Simulation summary

| Formula | Symmetry | Case | measured | Method | Result |
|---|---|---|---|---|---|
| NbP | #109 | - | bulk modulus 207 GPa (synchrotron XRD in a diamond anvil cell) | PBEsol | compression modulus 204 GPa |
| C15 V₂Ta | #227 | at 6 GPa | V2Ta (Fd-3m) at ambient pressure: volume 15.29 Å³/atom (diffraction) | PBEsol | atomic volume 14.2 Å³/atom |